| crystal | symmetry | case | method | remark | result | experiment |
|---|---|---|---|---|---|---|
| FeAu3 | I4/mmm | - | DFT-PBEsol | - | net magnetic moment 0.78 μB per atom | FeAu3 (alloy, Fm-3m): saturation moment per atom = 0.725 μB |
| K2S2O5 | P21/m | (001) plane strained biaxially by -2.25% | DFT-HSE06 | - | computed smallest direct gap 4.985 eV; energy relative to the unstrained cell 2.529 meV/atom; mean in-plane stress, positive in tension -0.860 GPa | - |
| ScAgZn2 | Fm-3m | - | DFT (LDA) | without LO-TO splitting | highest zone-center phonon frequency 257 cm⁻¹ | - |
| RbLiCd3O4 | Cm | under uniaxial strain of +1% in the [010] direction | DFT-HSE06 | - | longest distance from Li to its first shell of neighbours 2.108 Å; mean transverse strain -0.342 % | - |
| AuCu4 | I4/mmm | - | DFT-r2SCAN | without LO-TO splitting | highest zone-center phonon frequency 228 cm⁻¹ | - |
| ZrAgCu | P-6m2 | - | DFT-HSE06 | - | computed band gap 0.00 eV | - |
| InAlWO6 | P-31c | +3% biaxial strain in the (0001) plane | DFT-r2SCAN | - | static dielectric constant 26.7 | - |
| BiAsTe2S | P2/m | fixed BiSbTe2S cell | HSE03 | - | computed smallest direct gap 0.566 eV | - |
| ScCu5 | P6/mmm | - | SevenNet-0 (machine-learned potential) | - | shear modulus (Hill average) 39.47 GPa; Young's modulus (Hill average) 105.5 GPa; elastic constant C11 166.6 GPa; elastic constant C12 79.81 GPa; elastic constant C13 72.60 GPa; elastic constant C33 188.3 GPa | - |
| CsNdO2 | R-3m | under an applied pressure of 4 GPa | DFT-HSE06 | - | largest spin moment on one atom 2.902 μB | - |
| cubic boron monoarsenide | - | [001] axis strained by +3%, remaining dimensions unchanged | DFT-PBEsol | without LO-TO splitting | highest zone-center phonon frequency 671 cm⁻¹ | unstrained BAs (zinc blende, F-43m): highest zone-centre phonon = 698 cm⁻¹ (single crystal, 294 K, Raman spectroscopy) |
| Ta2W2Cu | C2/m | - | HSE03+SOC | - | volume 16.2 Å³ per atom | - |
| In2AlAs2Sb | P3m1 | - | DFT-HSE06 | - | elastic constant C44 27.05 GPa; Poisson's ratio (Hill average) 0.272; Vickers hardness (empirical estimate) 4.536 GPa; longitudinal speed of sound in a polycrystal 4.334 km/s; transverse speed of sound in a polycrystal 2.427 km/s; elastic Debye temperature 262.8 K | - |
| B4AsN3 | P-43m | - | GFN1-xTB (tight binding) | - | energy of mixing from BN and BAs in the F-43m structure 572.0 meV/atom | - |
| ordered Ge1.5Si1.5C | Pmm2 | under an applied pressure of 1.5 GPa | SevenNet-0 (machine-learned potential) | doubtful: it relaxed to a cell whose proportions differ from the given one's by over 8%; without LO-TO splitting | highest zone-center phonon frequency 699 cm⁻¹ | - |
| Ca2PdAu | Fm-3m | - | DFT-r2SCAN | - | lattice constant a 7.130 Å; density 7.029 g/cm³; mean distance to the nearest neighbour 3.087 Å | - |
| Sn3Ge8Pb | P3m1 | -0.75% biaxial strain in the (11-20) plane | GFN1-xTB (tight binding) | without LO-TO splitting | highest zone-center phonon frequency 242 cm⁻¹ | - |
| Mg2Zn5Se7 | R3m | on the lattice of Mg2Zn5S7 | CAM-B3LYP | - | computed smallest direct gap 5.899 eV | - |
| CoIr3Sb4S4 | R3 | - | DFT-r2SCAN | - | computed band gap 1.17 eV | - |
| Fe2InPb | Imm2 | - | PET-OMat-S (machine-learned potential) | - | bulk modulus 72 GPa | - |
| AlB2N3 | Imm2 | under uniaxial strain of -1% in the [010] direction | LAK | - | energy relative to the unstrained cell 1.594 meV/atom; uniaxial stress, positive in tension -6.294 GPa | - |
| Na2LaScSeS3 | Pm | +2% (010) biaxial strain, out-of-plane dimension fixed | r2SCAN+rVV10 | - | energy relative to the unstrained cell 6.255 meV/atom; mean in-plane stress, positive in tension 2.057 GPa | - |
| InAl2BP4 | R3m | - | GFN1-xTB (tight binding) | - | volume 20.3 Å³ per atom | - |
| Ga2AlB2N5 | Imm2 | under an applied pressure of 6 GPa | HISS | - | computed smallest direct gap 4.985 eV | - |
| Ir2In2B | Immm | - | DFT-PBEsol | without LO-TO splitting | highest zone-center phonon frequency 626 cm⁻¹ | - |
| HfSH2 | Pmn21 | on the lattice of HfSeH2 | DFT-PBEsol | without LO-TO splitting | highest zone-center phonon frequency 1393 cm⁻¹ | - |
| IrPt3 | P4/mmm | - | DFT-r2SCAN | - | elastic constant C33 377.1 GPa; elastic constant C44 103.4 GPa; Poisson's ratio (Hill average) 0.368; longitudinal speed of sound in a polycrystal 4.365 km/s; transverse speed of sound in a polycrystal 1.995 km/s; elastic Debye temperature 270.9 K | - |
| SnGe9 | I-4m2 | - | MACE-MPA-0 (machine-learned potential) | - | shear modulus (Hill average) 34.11 GPa; Young's modulus (Hill average) 87.49 GPa; elastic constant C11 119.6 GPa; elastic constant C12 31.53 GPa; elastic constant C13 50.99 GPa; elastic constant C33 96.88 GPa | - |
| Hf2TiAlC4 | Pmmm | - | DFT-PBEsol | - | lowest optical phonon at the zone centre (negative if imaginary) 128.1 cm⁻¹; electron-phonon coupling constant λ 0.460; electrons' mean free path at 300 K 7.210 nm | - |
| Sn2Si3C4Ge | P3m1 | +1% uniaxial strain along [11-20] | DFT-r2SCAN | - | density of states within about 0.2 eV of the Fermi level 0.088 states/eV per atom; energy relative to the unstrained cell 1.102 meV/atom; uniaxial stress, positive in tension 2.296 GPa | - |
| ordered In0.5Al1.5O3 | Cm | - | SOGGA | - | mean electron effective mass 0.33 electron masses | - |
| stannite Cu2CdGeTe4 | - | under an applied pressure of 2 GPa | DFT-PBEsol | - | volume 27.0 Å³ per atom | - |